Computed values

PET-OMat-S (machine-learned potential) predicts that trigonal CdPbTeO$_{6}$ (space group P312, trigonal) has a V/N of 13.7 A^3/atom.

OFR2 gives hexagonal Hf$_{3}$Zr$_{3}$PdSb$_{2}$ (space group P$\bar{6}$2m, hexagonal) a V/N of 21.1 A^3/atom.

PET-MAD-S 1.6 (machine-learned potential) predicts that rhombohedral Sn$_{3}$Zn$_{2}$Te$_{5}$ (space group R$\bar{3}$m, rhombohedral) (at 6 GPa) has a V/N of 25.6 A^3/atom.

DFT (r2SCAN) gives orthorhombic Ge$_{3}$Pb$_{5}$ (space group Fmm2, orthorhombic) a V/N of 34.2 A^3/atom.

PET-MAD-S 1.6 (machine-learned potential) gives rhombohedral SnCd$_{4}$Se$_{2}$Te$_{3}$ (space group R3m, rhombohedral) a V/N of 26.7 A^3/atom.

DFT (PBEsol) predicts that Sr2LaMn2O7 (space group I4mm) (spins alternating (110) planes) has a V/N of 12.1 A^3/atom.

DFT (PBEsol) gives cubic MgTiFe$_{4}$ (space group F$\bar{4}$3m, cubic) (+1% uniaxial strain along [111]) (remark: doubtful) a V/N of 12.4 A^3/atom.

SevenNet-0 (machine-learned potential) predicts that rhombohedral Mn$_{2}$Fe$_{2}$Co$_{3}$ (space group R3m, rhombohedral) has a V/N of 11.0 A^3/atom.

DFT (r2SCAN) gives tetragonal MgLi$_{2}$SnS$_{4}$ (space group P$\bar{4}$2m, tetragonal) a V/N of 22.0 A^3/atom.

hybrid DFT (HSE06) gives rhombohedral cesium hexachloroantimonate (space group R$\bar{3}$m, rhombohedral) a V/N of 34.9 A^3/atom.

SevenNet-l3i5 (machine-learned potential) gives monoclinic Li$_{5}$AgS$_{4}$ (space group C2/m, monoclinic) a V/N of 19.6 A^3/atom.

PET-OMat-S (machine-learned potential) predicts that monoclinic Zr$_{2}$CoGe (space group P2$_{1}$/m, monoclinic) (-0.5% biaxial strain in the (010) plane) has a V/N of 17.9 A^3/atom.

hybrid DFT (HSE06) gives cubic In$_{3}$S$_{4}$ (space group Fd$\bar{3}$m, cubic) a V/N of 24.1 A^3/atom. In the lab, it shows a volume of 22.02 Å³/atom (diffraction).

rev-vdW-DF2 predicts that hexagonal silicon carbide (space group P6$_{3}$/mmc, hexagonal) has a V/N of 14.5 A^3/atom. In experiments on SiC (R3m), the volume is 10.33 Å³/atom (diffraction).

DFT (PBEsol) predicts that tetragonal FeMn$_{4}$In$_{5}$ (space group P4/mmm, tetragonal) has a V/N of 16.2 A^3/atom.

DFT (PBEsol) gives SiO2 (space group P6322) (-1.6% uniaxial strain along [0001]) a V/N of 16.0 A^3/atom. In experiments on unstrained SiO2 (P3121), the volume is 12.56 Å³/atom (diffraction).

SevenNet-0 (machine-learned potential) predicts that Pb3O4 (space group P42/mbc) (+1% biaxial strain in the (100) plane) has a V/N of 19.8 A^3/atom. Measurements on unstrained Pb3O4 (P42/mbc) find a volume of 18.20 Å³/atom (293 K, diffraction).

DFT (r2SCAN) predicts that rhombohedral BaRuNi$_{3}$O$_{8}$ (space group R$\bar{3}$m, rhombohedral) has a V/N of 14.0 A^3/atom.

DFT (r2SCAN) gives tetragonal Ba$_{4}$Ti$_{3}$Se$_{10}$ (space group I4/mmm, tetragonal) a V/N of 27.2 A^3/atom.

rev-vdW-DF2 gives monoclinic HfSn$_{2}$PtTe$_{8}$ (space group P2/m, monoclinic) (remark: doubtful: it relaxed to a cell whose proportions differ from the given one's by over 8%) a V/N of 30.2 A^3/atom.

r²SCAN+SOC predicts that tetragonal SrPt$_{2}$SbGe (space group P4/nmm, tetragonal) has a V/N of 21.5 A^3/atom.

hybrid DFT (HSE06) gives Cs2NaYbCl6 (space group Fm-3m) (+2.4% biaxial strain in the (001) plane) a V/N of 32.1 A^3/atom.

DFT-LDA gives NiAs-type TiSe (space group P63/mmc) a V/N of 16.2 A^3/atom. When it is measured, the volume is 17.06 Å³/atom (diffraction).

hybrid DFT (HSE06) gives rhombohedral MgNi$_{4}$Sb$_{2}$ (space group R$\bar{3}$m, rhombohedral) (remark: doubtful: it relaxed to a cell whose proportions differ from the given one's by over 8%) a V/N of 15.6 A^3/atom.